DFT results

[GGA-PBEsol] ZrFe2B4 in Immm, #71, on the lattice of TaFe2B4: magnetic moment = 0.32 μB per atom
[GGA-PBEsol] Mn2CoAl3 in P4/mmm, +3% biaxial strain in the (001) plane, other dimensions held: magnetic moment = 0.77 μB per atom
[WC] NiO in Fm-3m, +1.6% biaxial strain in the (001) plane (remark: not the ground state): magnetic moment = 0.83 μB per atom
[HSE] Pt3Ni3Zn2 in Pmmm, #47: magnetic moment = 0.37 μB per atom
[HSE12s] B20-type manganese monogermanide: magnetic moment = 1.57 μB per atom; vs expt.: saturation moment per atom 0.95 μB (B20, in a saturating field, 5 K, approximate; field-induced technical saturation above about 13 T, helimagnet, magnetization curves)
[mBEEF] Mn2Pt3Al in P4mm, #99, on the lattice of Mn2Au3Al: magnetic moment = 1.43 μB per atom
[MS-PBEl] Heusler MnCo2Si in Fm-3m, +2% biaxial strain in the (111) plane, other dimensions held: magnetic moment = 1.25 μB per atom; vs expt.: unstrained MnCo2Si (Fm-3m): saturation moment per atom 1.225 μB
[N12] TaCr2MnO8 in Cm, #8: magnetic moment = 0.67 μB per atom
[GGA-PBEsol] Co2PtPd8 in C2/m: magnetic moment = 0.61 μB per atom
[LDA (VWN)] TiMn2Ga in Fm-3m, #225 (remark: doubtful): magnetic moment = 0.75 μB per atom
[r²SCAN] MnAu5Sb in P4/mmm: magnetic moment = 0.66 μB per atom
[GGA-PBEsol] Fe7Co3PdNi3 in P4mm, #99, +3.6% shear strain between [001] and [100]: magnetic moment = 1.83 μB per atom
[WC] FeCo3 in P-6m2, #187: magnetic moment = 1.70 μB per atom
[N12] Na2CoSe2 in Ibam, #72, spins up-up-down: magnetic moment = 0.16 μB per atom
[r2SCAN+SOC] AgMnSe2 in R3m, #160: magnetic moment = 1.00 μB per atom
[rev-vdW-DF2] ordered VS0.5Se1.5 in Pmn2_1, #31, +1.5% biaxial strain in the (001) plane: magnetic moment = 0.20 μB per atom
[GGA-PBEsol] FeRhPt4 in Amm2, #38, on the lattice of FeRhNi4: magnetic moment = 0.58 μB per atom
[GGA-PBEsol] NpFe2Si2 in I4/mmm, #139: magnetic moment = 0.54 μB per atom
[r2SCAN+SOC] WCo3 in Pm-3n: magnetic moment = 0.72 μB per atom
[GGA-PBEsol] Mn2CoSi in F-43m (remark: doubtful: a reported test of magnetic order or of stability may not show what is said of it): magnetic moment = 0.75 μB per atom
[optB86b-vdW] PbTi2NbO6 in Fm-3m, #225, at 8 GPa (remark: doubtful: a missing or small moment may come from starting with too little spin, or none): magnetic moment = 0.00 μB per atom
[LDA] HgCr2O4 in I41/amd, -1% biaxial strain in the (100) plane: magnetic moment = 0.00 μB per atom
[GGA-PBEsol] Ni7Al in I4/mmm, #139: magnetic moment = 0.32 μB per atom
[GAM] YMnPdGe2 in I-4m2, #119: magnetic moment = 0.84 μB per atom
[GGA-PBEsol] Fe4PtPd in F-43m, #216, -1% uniaxial strain along [001]: magnetic moment = 1.65 μB per atom
[GGA-PBEsol] VMnFe in P4/nmm, #129: magnetic moment = 0.70 μB per atom
[r²SCAN] MnNi7 in P-6m2, #187: magnetic moment = 1.10 μB per atom
[GGA-PBEsol] MnInGe in I4mm: magnetic moment = 0.55 μB per atom
[SCAN] Ba2MnMoO6 in Fm-3m, #225, at 10 GPa: magnetic moment = 0.47 μB per atom
[GGA-PBEsol] CaCePd2As2 in Pmma, #51, -0.8% uniaxial strain along [001]: magnetic moment = 0.03 μB per atom
[r2SCAN+rVV10] Co3Ni2AgIn2 in R3m, #160: magnetic moment = 0.78 μB per atom
[HSE] IrNi5 in P-62m, #189, +1.5% biaxial strain in the (0001) plane: magnetic moment = 0.80 μB per atom